Calculations on Pd<sub>3</sub>S in No. 63 with HISS yield a calculated energy gap of 0.00 eV.
Calculations on ZnGaAlS4 in I-4 (at 1 GPa) with HSE06@PBE yield a calculated energy gap of 4.09 eV.
Calculations on Cd<sub>3</sub>SnSeTe<sub>3</sub> in No. 160 (on the lattice of Mg3SnSeTe3) with HSE06 hybrid DFT yield a calculated energy gap of 0.00 eV.
With HSE12, we obtain for In2Te3 in Cmc21 (+1% biaxial strain in the (001) plane, other dimensions held) a calculated energy gap of 1.00 eV. As measured, unstrained In2Te3 (F-43m) has a band gap of 1.2 eV.
Calculations on MgPt<sub>4</sub>PdSb in No. 123 (+0.75% biaxial strain in the (001) plane) with r2SCAN meta-GGA yield a calculated energy gap of 0.00 eV.
Calculations on HgN<sub>2</sub> in No. 12 (at 2 GPa) with GGA-PBEsol yield a calculated energy gap of 0.00 eV.
With HSE06+D3, we obtain for rhombohedral Bi2Se3 in R-3m (-1% uniaxial strain along [11-20]) a calculated energy gap of 0.93 eV. Measurements on unstrained Bi2Se3 (R-3m) find a band gap of 0.3 eV (298 K).
With HSE06 hybrid DFT, we obtain for MoSe<sub>2</sub> in No. 12 (+2.25% biaxial strain in the (100) plane, other dimensions held) a calculated energy gap of 0.00 eV. As measured, unstrained MoSe2 (2H, P63/mmc) has a band gap of 1.1 eV (indirect, bulk).
With GGA-PBEsol, we obtain for MnPtCu2 in P4/mmm (at 2.5 GPa) a calculated energy gap of 0.00 eV.
Calculations on KCdFBrCl in Cm with LC-ωPBE yield a calculated energy gap of 9.97 eV.
Calculations on TaReTe<sub>4</sub> in No. 38 with rev-vdW-DF2 yield a calculated energy gap of 0.00 eV.
Calculations on Ag<sub>8</sub>Ga in No. 139 (on the lattice of Ag8Pb) with HSE06 hybrid DFT yield a calculated energy gap of 0.00 eV.
Calculations on La<sub>2</sub>YBiO<sub>4</sub>Te<sub>2</sub> in No. 38 (-3% uniaxial strain along [010], other dimensions held) with Hartree-Fock yield a calculated energy gap of 7.18 eV.
With HSEsol, we obtain for CdSnS in P3m1 a calculated energy gap of 0.00 eV.
With SOGGA11, we obtain for Na<sub>2</sub>ThSb<sub>2</sub> in No. 164 a calculated energy gap of 0.84 eV.
With r2SCAN0, we obtain for InGaSSe in R3m (+1.6% biaxial strain in the (0001) plane, other dimensions held) a calculated energy gap of 2.17 eV.
With HSE06 hybrid DFT, we obtain for Pb<sub>4</sub>ZnSe<sub>4</sub>Te in No. 8 (on the lattice of Pb4SnSe4Te) a calculated energy gap of 1.17 eV.
Calculations on La<sub>2</sub>Fe<sub>4</sub>RhB<sub>4</sub> in No. 69 with mBEEF yield a calculated energy gap of 0.00 eV.
Calculations on In<sub>3</sub>BN<sub>2</sub>P<sub>2</sub> in No. 156 with r2SCAN+D3(BJ) yield a calculated energy gap of 0.00 eV.
With HSE06+D3, we obtain for N in No. 20 (at 0.5 GPa) a calculated energy gap of 9.37 eV. Measurements on N2 (Pa-3) find an optical gap of 8.5 eV (film, 6 K, VUV absorption).
With HISS, we obtain for MnNiGe in No. 194 a calculated energy gap of 0.00 eV.
Calculations on C10H6Cl2N2S2 in P-1 (at 4 GPa) with rVV10 yield a calculated energy gap of 1.88 eV.
Calculations on Co<sub>3</sub>Al<sub>2</sub> in No. 123 (+1.5% biaxial strain in the (001) plane, other dimensions held) with rSCAN yield a calculated energy gap of 0.00 eV.
Calculations on C<sub>2</sub>HgN<sub>2</sub>O<sub>2</sub> in No. 64 (at 1.5 GPa) with vdW-DF3-opt2 yield a calculated energy gap of 3.61 eV. In the lab, C2HgN2O2 (Cmce) at ambient pressure shows an optical gap of 4.4 eV (optical measurement).
Calculations on Ru<sub>3</sub>CoNiAl<sub>5</sub> in No. 99 (at 8 GPa) with GGA-PBEsol yield a calculated energy gap of 0.00 eV.
With DSH, we obtain for Sc<sub>2</sub>Ge<sub>2</sub>O<sub>7</sub> in No. 12 (at 9 GPa) a calculated energy gap of 7.98 eV.
With r2SCAN meta-GGA, we obtain for La<sub>2</sub>NiO<sub>4</sub> in No. 139 (+4.5% uniaxial strain along [001]) (remark: not the ground state) a calculated energy gap of 0.00 eV. Measurements on unstrained La2NiO4 (K2NiF4 type, I4/mmm) find a band gap of 4.0 eV.
With AM05, we obtain for CoGe<sub>2</sub> in No. 136 (+3% biaxial strain in the (001) plane) a calculated energy gap of 0.00 eV. As measured, unstrained CoGe2 (phase not stated) has a band gap of 0 eV (metallic, no gap).
With HSE06 hybrid DFT, we obtain for MgNi<sub>5</sub>Sn in No. 123 (on the lattice of MgPd5Sn) a calculated energy gap of 0.00 eV.
Calculations on Nb<sub>7</sub>Ge in No. 200 with GGA-PBEsol yield a calculated energy gap of 0.00 eV.
Calculations on BaLaNiSbO6 in Cm with M08-SO yield a calculated energy gap of 7.28 eV.
With r2SCAN meta-GGA, we obtain for Ba<sub>2</sub>CuO<sub>2</sub>F in No. 166 a calculated energy gap of 2.54 eV.